Simulation summary

Bi3InSe6 [P21/m] by AMSET (on HSE06's bands) -> mobility of electrons in the photodiode 44.8 cm²/(V s), mobility of holes in the photodiode 21.6 cm²/(V s)
θ-TaN [P-6m2] by DFT (r2SCAN) -> net magnetic moment 0.00 μB per atom
delafossite LuAgO2 [R-3m] by DFT (r2SCAN) -> formation energy -2.47 eV per atom
CaGd₂Te₄ [P2/m] by Boltzmann equation in r²SCAN (remark: without scattering by spins) -> ratio of the best direction's lattice thermal conductivity to the worst's at 300 K by the Boltzmann equation in r2SCAN 2.19, lattice thermal conductivity in its worst direction at 300 K by the Boltzmann equation in r2SCAN 1.60 W/(m K), mean lattice thermal conductivity in r2SCAN at 300 K 2.64 W/(m K)
Ca(O₂)₂ [I4/mcm] by r²SCAN+U+rVV10 -> formation energy -1.30 eV per atom
Sc₅Ag₄Si₆ [Immm] by Meep, on r²SCAN -> wire-grid extinction ratio at 248 nm 27.3 dB, wire-grid transmittance at 248 nm 46 %
Zr₂NiSi [P2₁/m], (012) facet, no spin by DFT (r2SCAN) -> surface energy 1.68 J/m²
B₄C [Cm], temperature: 300 by Boltzmann equation in PET-OMAD, on a structure that the potential relaxed and DFT didn't -> share of the lattice thermal conductivity that is tunnelling between modes at 300 K by the Boltzmann equation in a learned potential 0.32 %, share of the heat-carrying phonons' scattering that is by four-phonon collisions at 300 K by the Boltzmann equation in a learned potential 1.7 %, free path beyond which half of the heat is carried at 300 K by the Boltzmann equation in a learned potential 250.5 nm, lattice thermal conductivity along a at 300 K by the Boltzmann equation in a learned potential 99.52 W/(m K), lattice thermal conductivity along b at 300 K by the Boltzmann equation in a learned potential 102.57 W/(m K), lattice thermal conductivity along c at 300 K by the Boltzmann equation in a learned potential 103.94 W/(m K) [experimental value: B4C (R-3m): thermal conductivity 27 W/(m K) (ceramic, 298 K, typical recommended value); B4C (trigonal, R-3m): thermal conductivity 29 W/(m K)]
Hf2MnCo5B2 [P4/mbm] by r²SCAN+DMFT at 600 K with a fixed double counting, paramagnetic, from the conductivity under 0.5 eV -> plasma energy of the conductivity under 0.5 eV by DMFT 3.40 eV
VCoB₃ [Cmcm] by DFT (r2SCAN) -> density 6.14 g/cm³, energy above competing phases -4 meV/atom, cohesive energy 6.19 eV/atom, states at Fermi level 0.34 per eV per atom
Ba₂FeUO₆ [Fm3̄m] by r²SCAN+U -> shear modulus 73 GPa, Young's modulus 188 GPa
Sc₃As₂Se [Immm] by phonons alone in r²SCAN, at 300 K -> mean free path of electrons at 300 K in r2SCAN 11.6 nm
Y₅Co₅Ga [Cmcm] by r²SCAN+rVV10 -> volume 19.6 Å³ per atom [experimental value: volume 19.80 Å³/atom (diffraction)]
YCuSn₂ [Cmcm] by DFT (r2SCAN) -> volume 22.8 Å³ per atom
LuTiSbO₆ [P312] by DFT (r2SCAN) -> computed least direct gap 3.36 eV
BeAl2S4 [I-4], temperature: 600, bands: hse06, carriers: holes, doping: 19 by AMSET without the carriers' screening of phonons (r²SCAN's bands fitted to HSE06's, with spin-orbit coupling) -> mobility of holes at 600 K by AMSET 4 cm²/(V s), mobility of holes at 600 K by AMSET along the second-best axis 5 cm²/(V s), share of polar phonons in the pure crystal's scattering of holes at 600 K 81 %, rate at which polar phonons scatter holes in the pure crystal at 600 K 218.4 per ps, mobility with 10¹⁹ holes per cm³ at 600 K by AMSET 3 cm²/(V s), conductivity with 10¹⁹ holes per cm³ at 600 K by AMSET 5 S/cm
ilmenite-type ZnGeO3 [R-3], temperature: 300, mass of: Zn, mass: 24.3 by Boltzmann equation in the hybrid HSE06, with Zn's mass set to 24.3 -> mean lattice thermal conductivity at 300 K by the Boltzmann equation in HSE06, with one element's mass changed 11.70 W/(m K), lattice thermal conductivity in its best direction at 300 K by the Boltzmann equation in HSE06, with one element's mass changed 13.47 W/(m K), lattice thermal conductivity in its worst direction at 300 K by the Boltzmann equation in HSE06, with one element's mass changed 8.17 W/(m K), ratio of the best direction's lattice thermal conductivity to the worst's at 300 K by the Boltzmann equation in HSE06, with one element's mass changed 1.65, mean lattice thermal conductivity with one isotope of each element at 300 K by the Boltzmann equation in HSE06, with one element's mass changed 11.87 W/(m K), mean width of the phonons, as a share of their frequency, at 300 K by the Boltzmann equation in HSE06, with one element's mass changed 1.79 %
HgBeTe₂ [I4̄2d], temperature: 300 by Boltzmann equation in PBEsol -> mean lattice thermal conductivity at 300 K by the Boltzmann equation in PBEsol 2.21 W/(m K), lattice thermal conductivity in its worst direction at 300 K by the Boltzmann equation in PBEsol 2.03 W/(m K), ratio of the best direction's lattice thermal conductivity to the worst's at 300 K by the Boltzmann equation in PBEsol 1.13, mean width of the phonons, as a share of their frequency, at 300 K by the Boltzmann equation in PBEsol 1.82 %, share of the lattice thermal conductivity that is tunnelling between modes at 300 K by the Boltzmann equation in PBEsol 3.58 %
LaMg₄Cu [P6̄2m] by DFT (r2SCAN) -> volume 23.3 Å³ per atom
Na₂ZnGeO₄ [Pmn2₁] by DFT (r2SCAN) -> density 3.91 g/cm³, cohesive energy 4.22 eV/atom
LiScSiO₄ [Pnma] by Meep, on r²SCAN with the gap of HSE06 -> wire-grid extinction ratio at 193 nm 0.0 dB, wire-grid transmittance at 193 nm 96 %
CdAl₁₀O₁₆ [R3m] by hybrid DFT (HSE06) -> lattice thermal conductivity along a at 300 K by the Boltzmann equation in HSE06 9.47 W/(m K), lattice thermal conductivity along b at 300 K by the Boltzmann equation in HSE06 9.47 W/(m K), lattice thermal conductivity along c at 300 K by the Boltzmann equation in HSE06 11.53 W/(m K), free path beyond which half of the heat is carried at 300 K by the Boltzmann equation in HSE06 67.3 nm, mean lattice thermal conductivity with one isotope of each element at 300 K by the Boltzmann equation in HSE06 10.25 W/(m K), share of the heat-carrying phonons' scattering that is by four-phonon collisions at 300 K by the Boltzmann equation in HSE06 4.0 %
Cu₂NiO₄ [C2/c] by Boltzmann equation in r²SCAN+U -> share of the lattice thermal conductivity that is tunnelling between modes at 300 K by the Boltzmann equation in r2SCAN+U 6.00 %, mean width of the phonons, as a share of their frequency, in r2SCAN+U at 300 K 2.2 %
Cs2Se3 [Cmc21], wavelength: 670, thickness: 2000, diameter: 20, bias: 3, gap: HSE06, bands: semilocal, shift: 0.5 by HSE06, with r²SCAN's spin-orbit correction and a shift set by hand (remark: with an input set by hand) -> computed band gap in the photodiode 2.13 eV